[DFT (PBE)] Ta2NbMoC4 [#8], (001) plane strained biaxially by +2.4%: density of states N(E) averaged over approximately EF ± 0.2 eV = 0.344 states/eV per atom, ΔE vs. the undeformed cell = 24.39 meV/atom, direction-averaged in-plane stress σip (positive for tension) = 14.56 GPa
[PW91] InAuSb2 [#156]: density of states N(E) averaged over approximately EF ± 0.2 eV = 0.590 states/eV per atom, mean Fermi velocity ⟨vF⟩ = 5.892 10⁵ m/s
[DFT (PBEsol)] ZrTa7C8 [#139], (001) plane strained biaxially by -1.2%: atomic volume = 11 A^3/atom
[DFT (PBEsol)] RuIrCuAg [P4mm]: crystallographic density Dx = 13.86 g/cm³, average nearest-neighbor distance = 2.623 angstrom, cell parameter a = 2.725 angstrom, unit-cell parameter c = 7.498 angstrom, average of the 8 shortest interatomic distances from the Ag site = 2.703 angstrom
[DFT (PBEsol)] HfCr3N4 [#221] (remark: not the ground state): net magnetization = 1.0 μB per atom
[PBE+D3] Ba3Mg2ZnB3O9F3 [#146]: atomic volume = 14 A^3/atom
[DFT-LDA] VNb3S4Se4 [#164]: calculated VBM–CBM gap = 0.0 eV
[PBE+D3] KBe2BO3F2 [#155], initial structure: C2: calculated lowest direct band-gap energy E_dir = 6.225 eV [observed: optical gap = 9.7 eV (7 K, lowest)]
[rev-vdW-DF2] Ge2SbAlTe5 [P3m1]: E_f = -0.2 eV per atom
[HSE06@PBE] Sb3InSe2Te4, sheet, +1.5% uniaxial strain in its plane, at right angles to a shortest lattice vector, other dimensions held: calculated VBM–CBM gap = 0.9 eV
[DFT (PBEsol)] PbSi5C6 [P3m1], +1.6% biaxial strain in the (10-10) plane: atomic volume = 12 A^3/atom
[DFT-LDA] rhombohedral Bi2Se3 [#166]: atomic volume = 27 A^3/atom [observed: volume = 28.38 Å³/atom (diffraction)]
[r2SCAN meta-GGA] HfZr2N3 [#71], (100) plane strained biaxially by -1%: largest N–ligand distance in the first coordination shell = 2.307 angstrom, strain component in the direction normal to (100) = 0.670 %
[MACE-MPA-0 (machine-learned potential)] Ga2AlBAs4 [Pm], +1.5% uniaxial strain along [100]: atomic volume = 21 A^3/atom
[DFT-LDA] Ti2Pt2AlP [R3m]: E_f = -0.9 eV per atom
[PBE+D3(BJ)] Hf3S4Se2 [#164], sheared by +2.25% between the [0001] and [1-100] axes: ΔE vs. the undeformed cell = 0.491 meV/atom, shear stress τ = 0.320 GPa
[GFN1-xTB (tight binding)] B6P5N [#8], sheared by +4.5% between the [100] and [010] axes: conduction-band effective mass = 0.73 m₀
[rVV10] ordered W0.5Mo0.5Te2 [#187]: conduction-band effective mass = 0.50 m₀
[DFT (PBE)] ordered In0.8Ga0.2Bi [#160], (0001) plane strained biaxially by +2.25%: strain component in the direction normal to (0001) = -1.610 %
[DFT (PBEsol)] TiPtPd2Si4 [#6], at the lattice parameters of TiPtNi2Si4: density of states N(E) averaged over approximately EF ± 0.2 eV = 0.417 states/eV per atom
[DFT (PBEsol)] Sr2TiSnO6 [#87]: conduction-band effective mass = 0.62 m₀
[DFT (PBE)] β-K2SO4-type Ba2SiO4, at 6 gigapascals: conduction-band effective mass = 0.63 m₀
[DFT (PBEsol)] α-LiAlO2 [#166], (0001) plane strained biaxially by -1.2%: lowest ω_opt(Γ) (< 0 if imaginary) = 267.9 cm^-1, mean high-frequency relative permittivity = 3.095, polarization-averaged long-wavelength refractive index = 1.759, birefringence (ne − no) = -0.046 [observed: unstrained LiAlO2 (phase not stated): refractive index = 1.6038 (at 589 nm, least principal value)]
[DFT (PBE)] Co3Ag [#47]: net magnetization = 1.3 μB per atom